Computed values

Calculations on CuBi<sub>2</sub>CrO<sub>6</sub> (No. 12) with HSE06 yield a largest spin moment on one atom of 1.828 μB.

Calculations on CaMn3O6 (R3) with LDA+U yield a largest spin moment on one atom of 4.540 μB.

Calculations on Gd<sub>2</sub>Si<sub>2</sub>O<sub>7</sub> (No. 12) with PBEsol+SOC yield a largest spin moment on one atom of 6.742 μB and a largest orbital moment on one atom, in size of 0.015 μB.

With LDA, we obtain for Ag<sub>2</sub>MnGeS<sub>4</sub> (No. 82) a largest spin moment on one atom of 3.981 μB.

With LDA, we obtain for VGaF6 (R-3) (+0.75% biaxial strain in the (0001) plane) (remark: doubtful: it relaxed to a cell whose proportions differ from the given one's by over 8%) a largest spin moment on one atom of 1.799 μB, an energy relative to the unstrained cell of 0.342 meV/atom and a mean in-plane stress, positive in tension of 0.679 GPa.

Calculations on Cs<sub>2</sub>MoOBr<sub>5</sub> (No. 107) (at the lattice parameters of Cs<sub>2</sub>MoOCl<sub>5</sub>) with LDA yield a largest spin moment on one atom of 0.886 μB.

Calculations on InFeB2O6 (R-3) (-2% uniaxial strain along [11-20]) with r²SCAN+SOC (remark: not the ground state) yield a largest spin moment on one atom of 4.189 μB and a largest orbital moment on one atom, in size of 0.013 μB.

Calculations on Na3MnH6 (R-3) with vdW-DF-cx yield a largest spin moment on one atom of 1.946 μB.

Calculations on RbRhF6 (R-3m) with HSE06 yield a largest spin moment on one atom of 1.359 μB.

With r²SCAN+rVV10, we obtain for WVTe<sub>4</sub> (No. 38) a largest spin moment on one atom of 1.249 μB.

With r2SCAN, we obtain for Lu<sub>3</sub>MoO<sub>6</sub> (No. 148) (remark: doubtful: the run may have ended in a false, metastable or unconverged electronic or spin state) a largest spin moment on one atom of 1.189 μB.

Calculations on AgCrO<sub>2</sub> (No. 63) with PBEsol+U yield a largest spin moment on one atom of 2.962 μB.

Calculations on O (No. 136) (at 4.5 GPa) with r²SCAN+SOC yield a largest spin moment on one atom of 0.831 μB and a largest orbital moment on one atom, in size of 0.001 μB.

Calculations on Tl<sub>2</sub>MnSnS<sub>4</sub> (No. 121) with HSE06 yield a largest spin moment on one atom of 4.470 μB.

With LDA, we obtain for Cs2NaFeCl6 double perovskite (Fm-3m) (+0.75% shear strain between [001] and [110]) a largest spin moment on one atom of 3.881 μB. As measured, unstrained Cs2NaFeCl6 (Fm-3m) has an ordered moment of 3.4 μB (for Fe, 1.5 K, neutron powder diffraction).

Calculations on FeTe (No. 225) with r2SCAN (remark: not the ground state) yield a largest spin moment on one atom of 3.465 μB. As measured, FeTe (P4/nmm) has an ordered moment of 2.3 μB (for Fe, approximate).

With HSE06, we obtain for ilmenite-type MnNiO<sub>3</sub> ((0001) biaxial strain, ε = -1%) a largest spin moment on one atom of 2.674 μB, an energy relative to the unstrained cell of 2.493 meV/atom and a mean in-plane stress, positive in tension of -4.298 GPa. In experiments on unstrained MnNiO3 (R-3), the ordered moment is 2.2 μB (for Mn, neutron diffraction).

Calculations on VO<sub>2</sub>(R) with HSE12 yield a largest spin moment on one atom of 0.887 μB.

Calculations on CaMo<sub>2</sub>O<sub>4</sub> (No. 141) ([100] axis strained by +3.6%, remaining dimensions unchanged) with LAK yield a largest spin moment on one atom of 2.286 μB.

With PBEsol+SOC, we obtain for Ni2GeO4 (Fd-3m) (at 16 GPa) a largest spin moment on one atom of 1.533 μB and a largest orbital moment on one atom, in size of 0.131 μB. In the lab, Ni2GeO4 (cubic, Fd-3m) at ambient pressure shows an ordered moment of 2.2 μB (for Ni, 4.2 K).

With SCAN, we obtain for TiMnRhGe (No. 216) (at the lattice parameters of TiMnRhSn) (remark: doubtful) a largest spin moment on one atom of 3.192 μB.

With HSE06, we obtain for NiC<sub>2</sub>N<sub>2</sub>SeS (No. 8) a largest spin moment on one atom of 1.549 μB.

With PBEsol, we obtain for HfVF6 (Fm-3m) (on the lattice of HfNbF6) a largest spin moment on one atom of 2.397 μB.

Calculations on CaCdVO4 (Cm) with revPBE0 yield a largest spin moment on one atom of 0.863 μB.

Calculations on RbVBr<sub>3</sub> (No. 194) with HSE06 (remark: not the ground state) yield a largest spin moment on one atom of 2.599 μB. Measurements on it find an ordered moment of 1.5 μB (hexagonal, for V, extrapolated to 0 K).

Calculations on Sr3Mg2CoO6 (C2) with r²SCAN+rVV10 yield a largest spin moment on one atom of 2.416 μB and an energy of mixing from SrMgO2 and SrCoO2 in the P3121 structure of -2.672 meV/atom.

Calculations on BaNiZnCl6 (P312) with r2SCAN yield a largest spin moment on one atom of 1.624 μB.

With HSE06, we obtain for SrMoF<sub>6</sub> (No. 12) ((100) biaxial strain, ε = +1.5%) a largest spin moment on one atom of 1.254 μB.

With HSE06, we obtain for Ba<sub>2</sub>Cu<sub>2</sub>CoO<sub>2</sub>S<sub>2</sub> (No. 139) (at 12 GPa) a largest spin moment on one atom of 2.399 μB. When Ba2Cu2CoO2S2 (I4/mmm) at ambient pressure is measured, the ordered moment is 4.45 μB (for Co, powder neutron diffraction).

Calculations on CeZrPd2Sb2 (C2/m) (-3% uniaxial strain along [11-20]) with HSE06 yield a largest spin moment on one atom of 0.987 μB.

With LDA+U, we obtain for stranskiite (CuZn<sub>2</sub>As<sub>2</sub>O<sub>8</sub>) a largest spin moment on one atom of 0.686 μB.

Calculations on Na2InRhCl6 (R3) with r²SCAN+D3(BJ) yield a largest spin moment on one atom of 1.674 μB.